{"formula": "hexagonal-diamond Ge", "sg": "P63/mmc", "case": "+1% uniaxial strain along [11-20]", "xc": "DFT-PBEsol", "total energy per atom referenced to zero strain [meV/atom]": 0.868, "uniaxial stress (tension positive) [GPa]": 1.176}
{"formula": "CuGaSSe", "sg": "Cc", "case": "at 4 GPa", "xc": "DFT-PBE", "hole effective mass m_h* harmonically averaged over directions [m0]": 0.279}
{"formula": "Cd5Zn5S2Te8", "sg": "Cm", "case": "+2% biaxial strain in the (100) plane", "xc": "DFT-PBEsol", "d_max from Cd to its first coordination shell [Å]": 2.800, "lattice strain Δd/d_0 of the (100) planes [%]": -1.432}
{"formula": "Ti2SiGe", "sg": "P-6m2", "case": "-2.4% biaxial strain in the (0001) plane, other dimensions held", "xc": "DFT-PBEsol", "average nearest-neighbor distance ⟨d_NN⟩ [Å]": 2.529, "shortest Ti–neighbor distance in the first coordination shell [Å]": 2.518, "d_max from Ti to its first coordination shell [Å]": 2.562}
{"formula": "LaYSb2", "sg": "P4/mmm", "xc": "DFT-r2SCAN", "theoretical E_gap [eV]": 0.00}
{"formula": "zinc-blende GaN", "case": "+1% biaxial strain in the (001) plane", "xc": "optB88-vdW", "total energy per atom referenced to zero strain [meV/atom]": 1.517, "average of the two in-plane principal stresses (tension taken as positive) [GPa]": 2.049}
{"formula": "Cd3F2Br2Cl2", "sg": "Fmmm", "xc": "DFT-PBEsol", "volume [Å³/atom]": 28.1}
{"formula": "ZrVN2", "sg": "P-6m2", "xc": "DFT-PBEsol", "volumetric mass density [g/cm^3]": 7.054, "average nearest-neighbor distance ⟨d_NN⟩ [Å]": 2.126, "lattice parameter a [Å]": 2.949, "lattice parameter c [Å]": 5.317, "mean bond length between the V site and its 6 nearest neighbours [Å]": 2.090}
{"formula": "W3MoS2Te6", "sg": "Pm", "xc": "r2SCAN+D3(BJ)", "remark": "doubtful: the result may have an error that comes from the set-up or the analysis", "d_max from W to its first coordination shell [Å]": 2.827}
{"formula": "Cs2Sn2Cl3I3", "sg": "P-4m2", "xc": "DFT-PBE", "remark": "doubtful: the gap is so narrow that the bands may be inverted", "effective mass of electrons [m0]": 0.10}
{"formula": "Pd4Al3Ge", "sg": "R3", "xc": "SCAN", "remark": "doubtful: it includes the strain energy of another functional's geometry", "formation enthalpy [eV per atom]": -0.92}
{"formula": "alpha-Sn", "sg": "Fd-3m", "xc": "DFT-PBEsol", "arithmetic mean of the Voigt and Reuss shear moduli [GPa]": 21.86, "VRH-averaged elastic modulus E [GPa]": 55.87, "single-crystal elastic constant C11 [GPa]": 62.32, "single-crystal elastic constant C12 [GPa]": 31.69, "single-crystal elastic constant C44 [GPa]": 27.74, "ν_VRH": 0.278, "measured": "C11 69 GPa (gray tin, 300 K), C12 29 GPa (diamond), C44 36.2 GPa (semiconducting form); Sn (I41/amd): shear modulus 20.8 GPa, Poisson's ratio 0.33 (293 K, annealed); Sn (body-centred tetragonal, I41/amd): Young's modulus 55 GPa"}
{"formula": "InGaAsSb", "sg": "P3m1", "case": "-3.6% biaxial strain in the (0001) plane", "xc": "DFT (LDA)", "density of electronic states g(E) within roughly 0.2 eV on either side of the Fermi level [states/eV per atom]": 0.185, "avg. Fermi velocity v_F [10⁵ m/s]": 3.713}
{"formula": "Sr4V2AgO9", "sg": "Fmm2", "xc": "DFT-r2SCAN", "maximum spin magnetic moment on a single atom [Bohr magnetons]": 0.570}
{"formula": "Bi2Te3", "sg": "R-3m", "case": "+0.8% biaxial strain in the (0001) plane", "xc": "DFT (LDA)", "remark": "doubtful: the gap is so narrow that the bands may be crossed or inverted", "theoretical E_gap [eV]": 0.11, "measured": "unstrained Bi2Te3 (rhombohedral tetradymite, R-3m): band gap 0.13 eV (earlier experiments)"}
{"formula": "CoCuGe2", "sg": "Pmn2_1", "xc": "DFT-r2SCAN", "density of electronic states g(E) within roughly 0.2 eV on either side of the Fermi level [states/eV per atom]": 0.431}
{"formula": "TaNb3N4", "sg": "P-6m2", "case": "+1.5% uniaxial strain along [0001]", "xc": "DFT-PBEsol", "⟨ε_⊥⟩ [%]": -0.264}
{"formula": "HfPtGe2", "sg": "Pmn2_1", "case": "+2% biaxial strain in the (001) plane", "xc": "DFT-PBE", "density of electronic states g(E) within roughly 0.2 eV on either side of the Fermi level [states/eV per atom]": 0.401, "total energy per atom referenced to zero strain [meV/atom]": 6.682, "average of the two in-plane principal stresses (tension taken as positive) [GPa]": 2.918}
{"formula": "h-BN", "case": "-2.4% uniaxial strain along [1-100]", "xc": "rev-vdW-DF2", "volume [Å³/atom]": 8.8, "measured": "unstrained BN (P63/mmc): volume 9.04 Å³/atom (diffraction)"}
{"formula": "Fe8Co7Ni", "sg": "P4/mmm", "case": "-1% biaxial strain in the (001) plane", "xc": "PET-OMat-S (machine-learned potential)", "total energy per atom referenced to zero strain [meV/atom]": 0.811, "average of the two in-plane principal stresses (tension taken as positive) [GPa]": -1.089}
{"formula": "Sb4O3S3", "sg": "C2", "xc": "HSE06@PBE", "theoretical minimum direct energy gap [eV]": 2.544}
{"formula": "Mg2CdZnO4", "sg": "P4/mmm", "case": "-3% biaxial strain in the (001) plane", "xc": "LDA (VWN)", "remark": "doubtful: the gap is so narrow that the bands may be crossed or inverted", "theoretical minimum direct energy gap [eV]": 2.394}
{"formula": "In2GaAlSe6", "sg": "R3", "case": "+1.5% uniaxial strain along [0001]", "xc": "DFT-PBEsol", "lattice parameter a [Å]": 6.629, "lattice parameter c [Å]": 18.32, "volumetric mass density [g/cm^3]": 5.716, "average nearest-neighbor distance ⟨d_NN⟩ [Å]": 2.577, "shortest Ga–neighbor distance in the first coordination shell [Å]": 2.563, "d_max from Ga to its first coordination shell [Å]": 2.627}
{"formula": "Sn3C2Ge", "sg": "P3m1", "xc": "DFT-PBEsol", "volumetric mass density [g/cm^3]": 6.476, "average nearest-neighbor distance ⟨d_NN⟩ [Å]": 2.324, "lattice parameter a [Å]": 3.534, "lattice parameter c [Å]": 21.47, "mean distance between the Sn site and its first-shell neighbors [Å]": 2.328}